{"formula": "orthorhombic Si2CN4", "sg": "Aea2, no. 41", "case": "-2% biaxial strain parallel to (001)", "xc": "GFN1-xTB (tight binding)", "electron effective mass m* [m₀]": 1.91}
{"formula": "rhombohedral ordered Sn0.25Si0.25Ge0.5", "sg": "R3m, no. 160", "case": "+3% biaxial (0001) strain at constant perpendicular cell length", "xc": "LDA", "DOS near EF (about ±0.2 eV) [states/eV per atom]": 0.039, "strain energy [meV atom⁻¹]": 20.82, "average in-plane stress (tensile positive) [GPa]": 4.345}
{"formula": "A15 V3Sb", "experiment": "a = 4.932 Å (A15)", "xc": "GGA-PBE", "crystal density [g cm⁻³]": 7.603, "average nearest-neighbor distance ⟨dNN⟩ [Å]": 2.539, "cell parameter a [Å]": 4.932, "average nearest-neighbor distance at the 14-coordinate V site [Å]": 2.866}
{"formula": "orthorhombic ordered W0.75Mo0.25S2", "sg": "Pmm2, no. 25", "experiment": "W0.75Mo0.25S2 (alloy, P63/mmc): optical gap = 1.9 eV (1 layer, reflectance contrast at room temperature)", "xc": "GFN1-xTB (tight binding)", "calculated Eg^dir [eV]": 1.599}
{"formula": "hexagonal SnMoS4", "sg": "P-6m2, no. 187", "case": "+1.5% biaxial (0001) strain at constant perpendicular cell length", "xc": "LDA", "calculated band gap [eV]": 0.00}
{"formula": "ordered NbS0.5Se1.5", "case": "2D form", "xc": "r²SCAN", "DOS near EF (about ±0.2 eV) [states/eV per atom]": 0.740}
{"formula": "SnCu", "sg": "P4/nmm", "experiment": "SnCu (P63/mmc): volume = 19.33 Å³/atom (diffraction)", "xc": "PET-OMat-S (machine-learned potential)", "volume per atom [Å^3/atom]": 19.2}
{"formula": "tetragonal Sr2TiMnO6", "sg": "P4/mmm, no. 123", "case": "under an applied pressure of 4 GPa", "xc": "GGA-PBEsol", "remark": "not the ground state; doubtful", "DOS near EF (about ±0.2 eV) [states/eV per atom]": 0.081, "spin polarisation in the vicinity of the Fermi level [%]": 97.50}
{"formula": "beta-germanium(IV) nitride", "sg": "P6_3/m, no. 176", "xc": "GGA-PBEsol", "electron effective mass m* [m₀]": 0.25}
{"formula": "hexagonal PbSrHf2O6", "sg": "P-6m2, no. 187", "xc": "r²SCAN", "electron effective mass m* [m₀]": 0.51}
{"formula": "orthorhombic NbW", "sg": "Cmmm, no. 65", "xc": "LDA", "DOS near EF (about ±0.2 eV) [states/eV per atom]": 0.567, "⟨vF⟩ [10⁵ m/s]": 8.203, "VRH shear modulus G [GPa]": 92.61, "isotropic Young's modulus in the Voigt–Reuss–Hill (VRH) scheme [GPa]": 249.3}
{"formula": "monoclinic ordered W0.25Mo0.75S2", "sg": "Cm, no. 8", "xc": "HSE03", "calculated band gap [eV]": 1.17}
{"formula": "tetragonal InGa2PBi2", "sg": "I-4m2, no. 119", "case": "+2% strain along [100], no Poisson relaxation", "xc": "LDA", "DOS near EF (about ±0.2 eV) [states/eV per atom]": 0.152}
{"formula": "GaAlP2", "sg": "P-4m2", "case": "-0.8% biaxial strain in the (100) plane", "xc": "RPBE+D3", "volume per atom [Å^3/atom]": 20.6}
{"formula": "hexagonal CoPt2Cu", "sg": "P-6m2, no. 187", "xc": "EAM (force field)", "VRH shear modulus G [GPa]": 47.39, "isotropic Young's modulus in the Voigt–Reuss–Hill (VRH) scheme [GPa]": 132.0, "elastic stiffness coefficient c11 [GPa]": 297.4, "elastic stiffness coefficient c12 [GPa]": 206.3, "elastic stiffness coefficient c13 [GPa]": 153.7, "elastic stiffness coefficient c33 [GPa]": 254.3}
{"formula": "CuO", "sg": "Fm-3m", "case": "on the lattice of NiO", "experiment": "unstrained CuO (C2/c): Debye temperature = 390 K (calorimetric, low-temperature heat capacity)", "xc": "PET-OMat-S (machine-learned potential)", "polycrystalline longitudinal sound velocity [km s⁻¹]": 5.051, "aggregate shear-wave velocity VS [km s⁻¹]": 1.361, "elastic-constant Debye temperature TD [K]": 218.8}